Calculated properties

Pt$_8$GeSi$_3$ in P2/m, monoclinic, (001) in-plane biaxial strain of -0.5% by LDA (remark: doubtful: it includes the strain energy of another functional's geometry) -> strain energy -0.430 meV per atom
HfSnSiGeTe$_8$, 2D form by r²SCAN (remark: doubtful: it includes the strain energy of another functional's geometry) -> enthalpy of formation -0.3 eV/atom
AlGa$_2$N$_3$ in P$\bar{3}$m1, trigonal by r²SCAN -> mean atomic volume 9 Å^3/atom
HfSi$_2$CGe$_2$ in P3m1, trigonal by PBE (remark: doubtful: the cells may differ in a second way, such as a distortion that only some of them made, so their differences needn't come from the stated change) -> mean atomic volume 17 Å^3/atom
face-centered cubic Ta by PBEsol -> electronic density of states near the Fermi level (within about 0.2 eV) 1.196 states/eV per atom, mean magnitude of the group velocity on the Fermi surface 5.744 10⁵ m/s
Co$_3$Au in Pm$\bar{3}$m, cubic by vdW-DF-C09 -> electronic density of states near the Fermi level (within about 0.2 eV) 1.112 states/eV per atom, mean magnitude of the group velocity on the Fermi surface 3.312 10⁵ m/s, electron spin polarization in an energy window around E$_F$ -75.71 %, maximum local spin moment 1.640 Bohr magnetons
CaSnZr$_2$O$_6$ in P4/mmm, tetragonal by PBEsol (remark: doubtful) -> CBM effective mass 0.71 m_0
Zn$_3$Bi$_2$S$_2$Cl$_8$ in C2/m, monoclinic by MACE-MPA-0+D3(BJ) (machine-learned potential) -> mean atomic volume 24 Å^3/atom
CuFeSe$_2$ in P3m1, trigonal, (0001) in-plane biaxial strain of +0.75% by PBE -> net magnetization 0.9 μ_B/atom
RbCdF3 in Pm-3m, constrained to the CsCdF3 lattice by SevenNet-0 (machine-learned potential) (remark: without LO-TO splitting) -> top zone-centre optical mode 322 1/cm
TiO$_2$ in P4$_2$/nmc, tetragonal, lattice fixed to that of ZrO$_2$ by HSE03 -> computed energy gap 2.8 eV; vs experiment: unstrained TiO2 (phase not stated): band gap = 3.2 eV
Sr$_4$As$_2$O in I4/mmm, tetragonal by LAK -> computed energy gap 1.7 eV
Cd$_3$ZnTe$_2$Se$_2$ in Cmm2, orthorhombic, (010) in-plane biaxial strain of +1% by Stillinger-Weber (force field) -> mean atomic volume 30 Å^3/atom
HfPt2SSe5, sheet, +2% uniaxial strain along a shortest lattice vector by PW91 (remark: doubtful) -> VBM depth below vacuum 5.6 eV
MgCd$_3$Se$_2$Te$_2$ in P3m1, trigonal by LDA -> CBM effective mass 0.08 m_0
stishovite (SiO2) in P42/mnm, -3% uniaxial strain along [100] by PBEsol (remark: without LO-TO splitting) -> top zone-centre optical mode 942 1/cm; vs experiment: unstrained SiO2 (rutile (stishovite), P42/mnm): highest zone-centre phonon = 967 cm⁻¹ (Raman scattering)
HfZr$_2$Nb$_2$N$_5$ in R3m, rhombohedral, (0001) in-plane biaxial strain of +0.8% by r²SCAN -> electronic density of states near the Fermi level (within about 0.2 eV) 0.345 states/eV per atom, strain energy 1.908 meV per atom, mean in-plane stress σ$_∥$ (positive = tensile) 3.151 GPa
NaGa$_2$ in I4/mmm, tetragonal by PBEsol (remark: without LO-TO splitting) -> top zone-centre optical mode 178 1/cm
CrNbCSi in R3m, rhombohedral by PBEsol -> theoretical density 6.294 g/cm³, mean nearest-neighbour distance 2.165 Å, lattice parameter a 2.970 Å, lattice constant c 19.16 Å, mean distance d$_{avg}$ of the 3 nearest atoms from the Cr site 1.946 Å
CaHfO$_3$ in Pm$\bar{3}$m, cubic, lattice fixed to that of CaTiO$_3$ by vdW-DF -> CBM effective mass 0.47 m_0
ScAlO$_3$ in R$\bar{3}$c, rhombohedral, pressurized to 20 GPa by AM05 (remark: doubtful: the differences between the cells may be largely numerical noise or rounding) -> harmonic average of the effective mass of holes over crystal directions 0.916 m_0
InBN2 in R3m, at 2.5 GPa by PET-OMAD-S (machine-learned potential) -> mean atomic volume 10 Å^3/atom
HfZrSi$_2$O$_8$ in I$\bar{4}$, tetragonal, [001] axis strained uniaxially by +1% by PET-MAD-S 1.6 (machine-learned potential) -> strain energy 0.835 meV per atom, σ (uniaxial, tension positive) 2.664 GPa
BeS$_2$ in Cccm, orthorhombic, (001) in-plane biaxial strain of +1.5% by SCAN -> mean atomic volume 21 Å^3/atom
BiIr2NbS8 in Pmn21, +1% biaxial strain in the (001) plane by PBE0 (remark: doubtful: the step to a band edge, which was taken from another method's bands, may not hold here) -> computed min. direct gap 1.565 eV
Y$_2$GeSiO$_7$ in Cm, monoclinic by WC (remark: doubtful: it includes the strain energy of another functional's geometry) -> enthalpy of formation -3.0 eV/atom
ThCN in C2/m, monoclinic, (100) in-plane biaxial strain of +2% by PBEsol -> strain energy 4.140 meV per atom, mean in-plane stress σ$_∥$ (positive = tensile) 2.514 GPa
Co$_3$PdGeSi$_3$ in Pm, monoclinic by MACE-MPA-0 (machine-learned potential) -> G$_{VRH}$ 73.28 GPa, E$_{VRH}$ 191.4 GPa, VRH Poisson's ratio 0.306, polycrystalline P-wave velocity 6.057 km/s, speed of sound (shear waves, polycrystal) 3.203 km/s, Debye temperature derived from elastic moduli 455.8 K
HfWSbP in Imm2, orthorhombic, (001)-plane biaxial strain: +2.4%, cell clamped out of plane by PBE (remark: doubtful) -> electronic density of states near the Fermi level (within about 0.2 eV) 0.174 states/eV per atom, mean magnitude of the group velocity on the Fermi surface 3.677 10⁵ m/s
PbMnCl2I2, sheet, +2.4% biaxial strain in its plane by HSE03 -> net magnetization 0.8 μ_B/atom
SnZnTe$_2$, 2D form, biaxial in-plane strain ε = +1.5% by PBE (remark: without LO-TO splitting) -> top zone-centre optical mode 189 1/cm
BiTeCl in P6$_3$mc, hexagonal, (0001)-plane biaxial strain: +2%, cell clamped out of plane by HSE06@PBE -> computed energy gap 1.6 eV; vs experiment: BiTeCl (P63mc): band gap = 0.77 eV (an absorption edge that doping may raise slightly, at 5 K, by infrared transmission, on thin flakes)